First-principles data

HSE06 predicts that a (110) slab of S₂Se₂SnTi (space group Imm2) (t_film = 15.3 Å) (remark: doubtful: this k-mesh is coarse for a metal) has an electron affinity of 5.46 eV.
r²SCAN gives a neutral Nb-on-Rh antisite in Nb2Mn3Rh (space group P63/mmc) (36-atom cell) a density of states within about 0.4 eV of the Fermi level of 1.065 states/eV per atom.
HSE06 gives AlAs₅Ga₃In₃P₂ (space group Cm) a mean distance from Al to its 4 nearest neighbours of 2.454 Å and a mean distance from Ga to its 4 nearest neighbours of 2.468 Å.
r²SCAN gives AgCd₂GaS₂Se₂ (space group Cm) a lattice constant a of 15.10 Å, a lattice constant b of 4.075 Å and a lattice constant c of 7.269 Å.
HISS gives a neutral La vacancy in MgLaCu2Si2 (space group C2/m) (24-atom cell) a density of states within about 0.4 eV of the Fermi level of 0.286 states/eV per atom.
In the lab, AgBi3S5 (C2/m) shows a band gap of 0.6 eV (polycrystal, 295 K, diffuse reflectance absorption edge). LDA gives pavonite (AgBi₃S₅) a calculated widest gap near the Fermi level of 0.482 eV and a calculated gap between filled and empty levels of 0.482 eV.
GGA-PBEsol predicts that the (110) surface of Pd5Ag4Zn (space group P4/mmm) (8.0 Å film) (remark: doubtful) has a density of states within about 0.2 eV of the Fermi level of 0.400 states/eV per atom.
r²SCAN+SOC predicts that a neutral Sn vacancy in MgSc2Pd4Sn (space group R-3m) (32-atom cell, from the pure elements) (remark: doubtful: it includes the strain energy of another functional's geometry) has a defect formation energy of 2.75 eV.
GGA-PBEsol predicts that substitutional aluminum on the sulfur site in CuO₁₄S₂Te₂Y₂ (space group P-1) (1 of 6 replaced) has a calculated widest gap near the Fermi level of 2.456 eV and a calculated gap between filled and empty levels of 0.255 eV.
r²SCAN gives the (010) surface of HfGe (space group Cmcm) (10.0 Å film) a surface energy of 1.42 J/m2.
GGA-PBEsol gives a (001) slab of CrN₃Sr₂ (space group P-1) (t_film = 12.1 Å) a surface energy of 0.91 J/m2.
PET-OMat-S (machine-learned potential) gives AlCo₃CuTa (space group R3m) an energy of formation of -0.17 eV/atom.
GGA-PBEsol predicts that Ga2Al3P5 (space group Cm) has an energy of formation of -0.50 eV/atom.
r²SCAN gives a (010) slab of Ca₂MgN₄W (space group Pmn2₁) (t_film = 12.8 Å) a surface energy of 0.97 J/m2.
r²SCAN predicts that the (100) surface of Rh2Si (space group Pnma) (10.7 Å film) has a mean distance to the nearest neighbour of 2.418 Å, a distance between the film's outermost nuclei of 10.25 Å and a shortest distance between two atoms of 2.378 Å.
SG4 predicts that a (110) slab of InNiSb (space group F-43m) (t_film = 4.4 Å) (remark: doubtful) has a work function of 4.22 eV.
LDA predicts that the (110) surface of CoNi5 (space group P4/mmm) (6.9 Å film) has a net moment of 0.80 μB/atom.
HSE06 predicts that a (11-20) slab of CCuNb₂ (space group P6₃/mmc) (t_film = 6.2 Å) has a calculated band gap of 0.00 eV.
WC gives the (010) surface of CsHO (space group Pnma) (8.6 Å film) (remark: doubtful: it includes the strain energy of another functional's geometry) a surface energy of 0.29 J/m2.
optB86b-vdW gives H₆Rb₃Rh (space group Fm-3m) a mean electron mass of 0.54 m_e.
mBJ gives a neutral lithium interstitial in Cl₆HgInTl (space group P312) (27-atom supercell) a calculated widest gap near the Fermi level of 2.968 eV and a calculated gap between filled and empty levels of 0.000 eV.
r²SCAN gives substitutional gallium on the silicon site in ScSi (space group Pnma) (1 of 16 replaced) a density of states within about 0.4 eV of the Fermi level of 0.485 states/eV per atom.
GGA-PBEsol gives C₄SiTi₂W (space group Cm) a density of states within about 0.4 eV of the Fermi level of 0.298 states/eV per atom.
r²SCAN predicts that Ga substituting for In (site 1 of 2) in InBP2 (space group P3m1) (1 in 8) has a substitution energy of -1.09 eV.